DFT-HSE06 predicts that rhombohedral CdIn₄P₄Se in R3m, No. 160 has a computed E_gap of 1.25 eV.
r2SCAN+rVV10 gives Tm5S7 in C2/m a volume of 21.4 A^3/atom.
DFT-HSE06 gives SrAgHfTaO6 in P21 (temperature: 300) a BTE-predicted c-direction phonon thermal conductivity κph at 300 K in HSE06 of 1.81 W/mK.
DFT-HSE06 predicts that Cs6K4Pd3Pt2C10 in C2/m has a computed minimum direct energy gap of 2.05 eV and a computed fundamental gap including spin–orbit effects of 1.73 eV.
Boltzmann equation in r2SCAN predicts that 15R-ZnS has a fractional contribution of intermode tunnelling to κph at T = 300 K from the phonon Boltzmann equation in r2SCAN of 1.27 %, a κL,max/κL,min at 300 K (r2SCAN, BTE) of 1.01, a κ_lat along the lowest-conductivity axis (T = 300 K, BTE, r²SCAN) of 32.51 W/mK, a ⟨Γ/ω⟩ (phonon BTE, r2SCAN, 300 K) of 1.81 %, a directionally averaged lattice thermal conductivity κL at 300 K from the r2SCAN phonon BTE of 32.60 W/mK and an average lattice thermal conductivity at 300 K for a grain size of 20 nm (r2SCAN) of 4.1 W/mK. Experimentally, ZnS (F-43m) has a thermal conductivity of 27.2 W/(m K) (298 K, multispectral-grade CVD).
r2SCAN+rVV10 gives tetragonal Tl₂HgS₄ in I-4, No. 82 a magnetic moment per atom of 0.00 μB/atom.
r2SCAN+rVV10 gives YScTe6 in Pmmn a bulk elastic modulus of 46 GPa.
DFT-r2SCAN gives tetragonal Li₂Ca₃Pr₃Zn₄ in P4/mmm, No. 123 (remark: 4f moments left out; the magnetic order is undecided) a magnetic moment per atom of 0.02 μB/atom.
r2SCAN's bands fitted to HSE06's (with spin-orbit coupling) gives FeSi-type OsSi (temperature: 600, bands: hse06, carriers: holes, doping: 19) an E_CBM − E_VBM of the bands used (HSE06+SOC) of 0.77 eV.
HSE06, on the structure from r2SCAN predicts that orthorhombic Li₂BeSi₄C₈ in Imm2, No. 44 has an electronic contribution to the relative permittivity at the HSE06 level of 4.18.
r2SCAN's bands fitted to HSE06's (with spin-orbit coupling) gives rhombohedral Cu₃Au₃Ta₂Te₈ in R3m, No. 160 (temperature: 600, bands: hse06, carriers: holes, doping: 19) an E_CBM − E_VBM of the bands used (HSE06+SOC) of 1.67 eV.
Boltzmann equation in r2SCAN, with Si's mass set to 72.6 gives tetragonal Be₂SiO₄ in I-42d, No. 122 (temperature: 300, mass of: Si, mass: 72.6) an orientation-averaged phonon thermal conductivity at 300 K from the Boltzmann transport equation using r²SCAN and a modified mass for one element of 66.21 W/mK, a largest principal value of the r2SCAN BTE lattice thermal conductivity tensor at 300 K with the mass of one element artificially altered of 67.75 W/mK, a κ_lat along the lowest-conductivity axis (T = 300 K, BTE, r²SCAN, mass of one atomic species changed) of 65.43 W/mK, a ratio of κph along the most conductive direction to that along the least conductive at 300 K with one element assigned a different mass (Boltzmann transport, r²SCAN meta-GGA) of 1.04, a κ_lat (avg., isotopically pure, 300 K, r2SCAN-BTE, mass of one element modified) of 68.45 W/mK and an average phonon linewidth-to-frequency ratio at 300 K from the r2SCAN Boltzmann transport equation with the mass of one element modified of 0.34 %.
DFT-r2SCAN gives tetragonal CaN₄ in P4/mbm, No. 127 a degree of current spin polarization (negative when minority-spin dominated) of 0.00 %, a smallest principal plasma frequency of 2.35 eV, a largest principal plasma frequency of 3.26 eV, a ρ0λ of 18.9 10⁻¹⁶ Ω m², a resistivity × electron MFP, best axis of 16.0 10⁻¹⁶ Ω m² and a highest ρλ among the transport axes of 29.8 10⁻¹⁶ Ω m².
DFT-r2SCAN gives Re2RuOs in P-6m2 a volume of 14.2 A^3/atom.
DFT-r2SCAN gives hexagonal Ti₂Be₃Si in P6₃/mmc, No. 194 a shear elastic modulus of 105 GPa and a modulus of elasticity of 253 GPa.
r2SCAN, with independent particles predicts that orthorhombic Ni₃P in Pnma, No. 62 has a k_film(193 nm) of 1.58 and a refractive index n of the film at 193 nm of 1.91.
DFT-r2SCAN gives monoclinic YSc₂Zr₂N₅ in C2/m, No. 12 a magnetic moment per atom of 0.00 μB/atom.
DFT-r2SCAN gives tetragonal ZnBeSe₂ in P-4m2, No. 115 (temperature: 300, grain: 20) a κL along the highest-κ direction at 300 K (r2SCAN, BTE) of 24.48 W/mK, a directionally averaged lattice thermal conductivity κl at 300 K for a monoisotopic composition (Peierls–Boltzmann equation, r2SCAN) of 24.75 W/mK, a four-phonon (4ph) share of scattering among the phonons responsible for heat transport at 300 K from the Peierls–Boltzmann equation in r2SCAN of 8.5 %, a κ-weighted median phonon MFP (r2SCAN, BTE, 300 K) of 111.9 nm, a r2SCAN-BTE κl ∥ a at 300 K of 24.48 W/mK and a b-axis κl at T = 300 K obtained by solving the BTE with the r²SCAN functional of 24.48 W/mK.
DFT-r2SCAN predicts that K4SnO4 in P-1 has a volume of 20.0 A^3/atom. When it is measured, the volume is 19.83 Å³/atom (diffraction).
DFT-r2SCAN predicts that trigonal CdHfN₂ in P3m1, No. 156 has a bulk elastic modulus of 181 GPa.
DFT-HSE06 predicts that tetragonal PbMoO₄ in I4₁/amd, No. 141 has a computed minimum direct energy gap of 4.20 eV, a ρ of 5.88 g/cm^3 and an energy relative to competing phases of 16 meV atom⁻¹. Measurements on PbMoO4 (tetragonal 4/m, I41/a) find a density of 6.95 g/cm³ (single crystal).
DFT-r2SCAN gives hexagonal MgCo₆GaGe₅ in P-6m2, No. 187 a magnetic moment per atom of 0.00 μB/atom.
DFT-r2SCAN predicts that Ca2Al3Si5 in Pm has a shear elastic modulus of 37 GPa and a modulus of elasticity of 94 GPa.
DFT-HSE06 predicts that orthorhombic Pb₂FeOsO₆ in Imma, No. 74 (remark: the magnetic order is undecided) has a magnetic moment per atom of 0.00 μB/atom.